Simulation summary

Q: What does revPBE give for sylvite (KCl)?
A: The longitudinal sound speed is 3.64 km/s, the transverse acoustic velocity is 2.12 km/s and the Debye temperature is 212 K.
In the lab, KCl (Fm-3m) shows a longitudinal speed of sound of 3.93 km/s (from the elastic moduli and density), a transverse speed of sound of 2.196 km/s (rock salt, single crystal, 298 K, Hill average of single-crystal elastic constants, ultrasonic pulse) and a Debye temperature of 227 K (298 K, calorimetric, room temperature fit).

Task: estimate the BEEF-vdW result for H-phase Ti2AlN.
Answer: longitudinal sound speed 8.57 km/s, transverse acoustic velocity 5.27 km/s and Debye temperature 731 K
Experiment gives it a longitudinal speed of sound of 8.553 km/s (polycrystal, resonant ultrasound spectroscopy), a transverse speed of sound of 5100 m/s (211 MAX phase) and a Debye temperature of 600 K (211 MAX phase, diffraction).